[hybrid DFT (HSE06)] Li3SbNi2O6 (C2/m): lattice parameter a = 5.173 Å, b lattice parameter = 8.951 Å, cell parameter along the c axis = 5.137 Å, theoretical density = 5.279 g cm⁻³, average distance from each atom to its closest neighbor = 2.036 Å, ∠(a, c) of the conventional cell = 109.7 deg [measured: a = 5.183, b = 8.968, c = 5.158 Å (powder, X-ray diffraction, on the paper's own axes)]
[DFT-PBEsol] CeAgSi2 (Cmcm), (100) surface, 8.3 Å film: workfunction = 3.89 eV